First-principles data

HSE predicts that a (110) slab of NiMoO₄ in Cmcm, No. 63 (14.1 Å thick film) has a VBM depth below vacuum of 6.33 eV.
r2SCAN+D3(BJ) gives a nanosheet of CuS₂C₂O₆F₆ in P1̄, No. 2 (2 monolayers) a VBM depth below vacuum of 6.91 eV.
HSE predicts that the (11-20) surface of Cd3ZnS3Te in R3m (4.1 Å film) has a VBM depth below vacuum of 5.85 eV.
r²SCAN predicts that the (11-20) surface of TlCoBiCl6 in P312 (13.4 Å film) has a VBM depth below vacuum of 6.18 eV.
GGA-PBEsol gives a (100) slab of CdHg₄S₂Se₃ in I4̄m2, No. 119 (8.5 Å thick film) a VBM depth below vacuum of 5.38 eV.
rVV10 predicts that the (010) surface of Al2O3 in P21/c (12.0 Å film) has a VBM depth below vacuum of 7.38 eV.
optPBE-vdW gives a (100) slab of Mg₂MnSe₃ in Imm2, No. 44 (6.3 Å thick film) (remark: not the ground state) a VBM depth below vacuum of 5.39 eV.
MVS gives the (001) surface of MgBi2O6 in P42/mnm (4.9 Å film) a VBM depth below vacuum of 6.85 eV.
HSE gives the (11-20) surface of NaSe in P63/mmc (4.7 Å film) a VBM depth below vacuum of 4.57 eV.
SCAN+rVV10 gives a (100) slab of Ba₄As₂O in I4mm, No. 107 (10.1 Å thick film) a VBM depth below vacuum of 2.13 eV.
OFR2 predicts that a (101̄0) slab of Zn₆Se₅Te in P31m, No. 157 (18.1 Å thick film) has a VBM depth below vacuum of 5.54 eV.
rev-vdW-DF2 predicts that a sheet of γ′-GaSe in R-3m (3 layers) has a VBM depth below vacuum of 5.47 eV. In the lab, GaSe (P-6m2) shows an ionisation energy of 5.4 eV (ultraviolet photoemission in ultrahigh vacuum).